Computed values

Mg3FeSi2O8 (Pmc21)
functional: DFT-r2SCAN
volume: 10.4 Å³ per atom

Hf3 O8 Zr1 (Cmmm), at 15 GPa
functional: MACE-MPA-0 (machine-learned potential)
volume: 10.4 Å³ per atom

WC-type MoN (P6̄m2)
functional: DFT-PBE
volume: 10.2 Å³ per atom
measured: MoN (P63mc): volume 10.01 Å³/atom (diffraction)

ZrMoPt4Si6 (Pm)
functional: DFT-PBEsol
volume: 15.2 Å³ per atom

In2Al3Bi5 (R3m)
functional: PET-OMat-S (machine-learned potential)
volume: 36.2 Å³ per atom

w-AlN, under biaxial strain of +2.4% in the (0001) plane
functional: rev-vdW-DF2
volume: 10.9 Å³ per atom
measured: unstrained AlN (P63mc): volume 10.43 Å³/atom (diffraction)

WMoB4 (R-3m), +0.75% biaxial strain in the (10-10) plane
functional: PET-OMAD-S (machine-learned potential)
volume: 9.1 Å³ per atom

Ta3Ge5 (Pmmm)
functional: DFT-PBEsol
volume: 16.9 Å³ per atom

C1 Si1 Sn1 Ti1 (R3m)
functional: rev-vdW-DF2
volume: 16.3 Å³ per atom

La1 O3 Sc1 (P3m1)
functional: DFT-PBEsol
volume: 13.6 Å³ per atom
measured: La1 O3 Sc1 (Pnma): volume 13.31 Å³/atom (diffraction)

Ge1 Si4 Sn3 (Cm)
functional: PET-OMat-S (machine-learned potential)
volume: 26.2 Å³ per atom

β-HGaO₂ (Pmn2₁)
functional: DFT-PBEsol
volume: 7.8 Å³ per atom
measured: HGaO2 (Pnma): volume 8.19 Å³/atom (diffraction)